DFT results

At the PET-OMat-S (machine-learned potential) level, trigonal Mo5W4 (space group P-3m1) shows an elastic stiffness c44 of 139.3 GPa, a polycrystalline Poisson's ratio ν (Hill average) of 0.292, a longitudinal sound speed in the polycrystalline material of 5.618 km/s, a polycrystalline transverse sound velocity of 3.047 km/s and an elastic-constant Debye temperature TD of 402.0 K. According to PET-MAD-S 1.6 (machine-learned potential), chalcopyrite-type CuPN2 (-1.2% biaxial strain in the (001) plane) has a ΔE vs. the undeformed cell of 2.493 meV per atom and a mean biaxial stress (tension positive) of -3.496 GPa. According to N12-SX, tetragonal Ga2Al2NAs3 (space group P-4m2) (+1.5% biaxial strain in the (001) plane) has a calculated Eg^dir of 1.405 eV and a median of the optical transition energies of 5.323 eV. According to r2SCAN+rVV10, triclinic Na2H16SO12 (space group P-1) (+2.25% biaxial strain in the (001) plane) has a calculated Eg^dir of 5.713 eV. At the HSE06 level, monoclinic Li2PbSnS2Se2 (space group P2) (-0.75% biaxial strain in the (001) plane) shows a calculated Eg^dir of 2.779 eV, a ΔE vs. the undeformed cell of 0.416 meV per atom and a mean biaxial stress (tension positive) of -0.322 GPa. At the PBEsol level, tetragonal MnGaGe (space group P4/nmm) (+1.2% biaxial strain in the (001) plane) shows a relative change in the (001) interplanar spacing of -0.651 %. According to PBEsol, tetragonal Hf5Ru (space group P4/mmm) has a ΔEf of -0.20 eV atom⁻¹. According to r²SCAN, trigonal PbMgZn2Te4 (space group P3m1) has an average volume per atom of 33.8 Å³/atom. According to PBEsol, tetragonal ordered RaSrSi0.5Ge0.5 (space group P-4m2) has an average volume per atom of 40.4 Å³/atom. According to r²SCAN, orthorhombic MgHfTiO5 (space group Cmc2_1) (+0.8% biaxial strain in the (001) plane) has an orientationally averaged effective hole mass (harmonic average) of 1.062 m_0, a ΔE vs. the undeformed cell of 1.625 meV per atom and a mean biaxial stress (tension positive) of 2.944 GPa. At the PBEsol level, tetragonal In3PAs2 (space group I-4m2) shows an elastic stiffness c44 of 37.21 GPa, a polycrystalline Poisson's ratio ν (Hill average) of 0.295, an empirically estimated Vickers hardness of 4.217 GPa, a longitudinal sound speed in the polycrystalline material of 4.248 km/s, a polycrystalline transverse sound velocity of 2.289 km/s and an elastic-constant Debye temperature TD of 252.7 K. According to PBEsol, monoclinic PbCdSe2 (space group C2/m) (on the lattice of PbHgSe2) has a calculated bandgap of 0.00 eV. At the r²SCAN level, β-Ge3N4 (space group P6_3/m) shows a calculated Eg^dir of 2.607 eV. According to MACE-MPA-0 (machine-learned potential), monoclinic Si5Se6 (space group C2/m) (remark: without LO-TO splitting) has a highest optical phonon frequency at Γ of 284 cm^-1. At the r²SCAN level, Fe3GaCd2 (space group P4/mmm) shows an average volume per atom of 15.0 Å³/atom. At the HSE06 level, RuNiPtIn (space group F-43m) shows a net spin moment of 0.62 μB per atom. At the r²SCAN level, LaAg2O4 (space group I41/a) (-1.5% biaxial strain in the (001) plane) shows a ΔE vs. the undeformed cell of 3.812 meV per atom and a mean biaxial stress (tension positive) of -2.760 GPa. At the SevenNet-0 (machine-learned potential) level, La4Au3Ag (space group Pmm2) shows a Voigt–Reuss–Hill shear modulus of 9.14 GPa, a Young's modulus E in the Hill approximation of 26.03 GPa, a polycrystalline Poisson's ratio ν (Hill average) of 0.424, a longitudinal sound speed in the polycrystalline material of 2.749 km/s, a polycrystalline transverse sound velocity of 0.999 km/s and an elastic-constant Debye temperature TD of 110.7 K. At the HSE06 level, Fr9Bi2Sb (space group Immm) shows a longest center-to-vertex distance in the Fr coordination polyhedron of 4.926 Å. According to PBEsol, face-centered cubic Rh (+2% uniaxial strain along [110], other dimensions held) has a calculated bandgap of 0.00 eV. Experiment gives unstrained Rh (Fm-3m) a band gap of 0 eV (a metal, no gap). At the r²SCAN level, tetragonal Cs3TlF6 (space group I4/mmm) shows an average volume per atom of 24.4 Å³/atom. Experimentally, Cs3TlF6 (I4/mmm) has a volume of 22.22 Å³/atom (diffraction). At the r²SCAN level, triclinic ordered CdSiP0.5As1.5 (space group P1) shows a lattice parameter a of 5.843 Å, a length of lattice vector b of 5.883 Å, a unit-cell edge length c of 6.790 Å, a mass per unit volume of 4.795 g/cm3 and an average nearest-neighbor distance of 2.378 Å. At the SevenNet-0 (machine-learned potential) level, Yb3InC (space group Pm-3m) shows a ΔEf of -0.04 eV atom⁻¹. According to r²SCAN, AgYIn2I6 (space group R3) (remark: doubtful) has an orientationally averaged effective hole mass (harmonic average) of 1.357 m_0. At the AM05 level, cubic K2IrBr6 shows a ΔEf of -0.96 eV atom⁻¹. According to HISS, AlB2-type MoB2 (+1% uniaxial strain along [1-100], other dimensions held) has a calculated bandgap of 0.00 eV. When unstrained MoB2 (hexagonal, P6/mmm) is measured, the band gap is 0 eV (metallic, no gap). According to LDA, trigonal CrSCl (space group P3m1) (at 6 GPa) has a net spin moment of 1.00 μB per atom. At the HSE06+D3(BJ) level, triclinic C6H14AgN4O12 (space group P-1) (+2% biaxial strain in the (001) plane, other dimensions held) shows a calculated bandgap of 0.00 eV. At the HSE06 level, cubic HfCu4Zn (space group F-43m) (remark: doubtful: it includes the strain energy of another functional's geometry) shows a ΔEf of -0.11 eV atom⁻¹. At the HSE06 level, MnSe2 (space group Cmmm) shows a net spin moment of 0.00 μB per atom. Experiment gives MnSe2 (P-3m1) a saturation moment per atom of 1.3 μB (monolayer, film, approximate, MBE-grown on GaSe-seeded GaAs). According to HSE06, Al3Cu3SeS5 (space group P31m) (on the lattice of Sc3Cu3SeS5) has a calculated bandgap of 1.99 eV. According to HSEsol, trigonal Bi2SiN2O2 (space group P-3m1) has a spectral reflectance at 589 nm of 26.23 %, a 589 nm refractive index of 3.093, an Im(ñ) at 589 nm of 0.139, a 193 nm refractive index of 2.133 and an Im(ñ) at 193 nm of 1.601.